SevenNet-0 (machine-learned potential) predicts that YScO3 (R32) has a wavenumber of the lowest-lying optical phonon at the Brillouin zone centre (negative if imaginary) of 152.7 1/cm.

TPSS predicts that TaSi4C5 (R3m) has a density of states within about 0.2 eV of the Fermi energy of 0.263 states/eV per atom.

GGA-PBEsol gives ZnN2H4Te (P21) a conduction-band effective mass of 0.42 m₀.

GGA-PBE predicts that BeLaMn12 (Fm-3c) has a magnetic moment of 0.00 μB per atom.

r2SCAN meta-GGA gives Na4CuPdF8 (P-1) (+2.4% biaxial strain in the (001) plane) a length of lattice vector a of 3.368 Å, a length of lattice vector b of 5.880 Å, a lattice parameter c of 9.087 Å, a mass density of 3.832 g cm⁻³, an average nearest-neighbor distance ⟨dNN⟩ of 2.045 Å and a shortest F–neighbor distance in the first coordination shell of 1.888 Å.

r2SCAN meta-GGA gives ZrSnO4 (Pnc2) (on the lattice of TiSnO4) a theoretical bandgap energy of 4.40 eV.

MACE-MPA-0 (machine-learned potential) gives CSiO4 (C2221) a G_Hill of 61.81 GPa and a Young's modulus (Voigt–Reuss–Hill average) of 134.0 GPa.

MACE-MPA-0 (machine-learned potential) gives CuZn4 (C2/m) a G_Hill of 32.73 GPa and a Young's modulus (Voigt–Reuss–Hill average) of 86.43 GPa.

GFN1-xTB (tight binding) gives a sheet of WMoSe4 (remark: without LO-TO splitting) a highest-frequency Γ mode without LO–TO splitting of 308 1/cm.

GGA-PBEsol predicts that Ag3Cu3Sn2 (Pm) (-3% biaxial strain parallel to (001)) has a density of states within about 0.2 eV of the Fermi energy of 0.269 states/eV per atom, an energy relative to the unstrained structure of 13.09 meV/atom and an average in-plane stress (tensile positive) of -3.374 GPa.

GGA-PBEsol predicts that CeAuSn (P63mc) has a length of lattice vector a of 4.734 Å, a lattice parameter c of 7.403 Å, a mass density of 10.54 g cm⁻³, an average nearest-neighbor distance ⟨dNN⟩ of 2.892 Å, a shortest Ce–neighbor distance in the first coordination shell of 3.058 Å and a longest Ce–X distance (X = first-shell neighbor) of 3.701 Å. In the lab, CeAuSn (P63mc) shows a = 4.727, c = 7.716 Å (diffraction).

WC gives a two-dimensional (2D) nanosheet of HgGeBr6 a theoretical bandgap energy of 1.45 eV.